AuAg2 in P-3m1, (0001) surface, 21.7 Å film / GGA-PBE / N(E) within ~0.2 eV of E<sub>F</sub>: 0.298 states/eV per atom
InLiO in P4/mmm / GGA-PBEsol / N(E) within ~0.2 eV of E<sub>F</sub>: 0.160 states/eV per atom
(010) ordered TiSi<sub>0.5</sub>Ge<sub>0.5</sub> surface in P-6m2, 3.5 Å slab / optB88-vdW (remark: doubtful) / N(E) within ~0.2 eV of E<sub>F</sub>: 0.452 states/eV per atom
Ga2AsCl in Pmn21 / revPBE+D3(BJ) (remark: doubtful: the cell's symmetry or starting geometry may have kept it from a lower structure) / N(E) within ~0.2 eV of E<sub>F</sub>: 0.049 states/eV per atom
(111) Au surface, 12.0 Å slab / GGA-PBE / N(E) within ~0.2 eV of E<sub>F</sub>: 0.311 states/eV per atom
CoCrS<sub>2</sub>Br<sub>2</sub> in Pmm2, two-dimensional (2D) nanosheet, 2L / LDA (remark: doubtful) / N(E) within ~0.2 eV of E<sub>F</sub>: 0.309 states/eV per atom / degree of spin polarisation around E<sub>F</sub>: 17.88 %
(010) InPb surface in C2/m, 10.3 Å slab / GGA-PBEsol / N(E) within ~0.2 eV of E<sub>F</sub>: 0.515 states/eV per atom
TiCoSi in Pnma, (010) surface, 3.7 Å film / LDA / N(E) within ~0.2 eV of E<sub>F</sub>: 0.895 states/eV per atom
Ni in Fm-3m / PW91 / N(E) within ~0.2 eV of E<sub>F</sub>: 1.582 states/eV per atom / average v<sub>F</sub>: 2.966 10⁵ m/s / degree of spin polarisation around E<sub>F</sub>: -79.03 % / largest local spin magnetic moment μ<sub>spin</sub>: 0.689 μ_B; vs experiment: ordered moment 0.6 μB (for Ni, reduced to saturation at 0 K)
FeAl in Pm-3m / GGA-PBE / N(E) within ~0.2 eV of E<sub>F</sub>: 1.056 states/eV per atom / average v<sub>F</sub>: 3.210 10⁵ m/s / degree of spin polarisation around E<sub>F</sub>: -76.43 % / largest local spin magnetic moment μ<sub>spin</sub>: 0.775 μ_B; vs experiment: ordered moment 0 μB (for Fe)
(001) CrB-type CaSi surface, 9.7 Å slab / RPBE (remark: doubtful) / N(E) within ~0.2 eV of E<sub>F</sub>: 0.245 states/eV per atom
(10-10) C14 HfAl<sub>2</sub> surface, 13.5 Å slab / GGA-PBE / N(E) within ~0.2 eV of E<sub>F</sub>: 0.448 states/eV per atom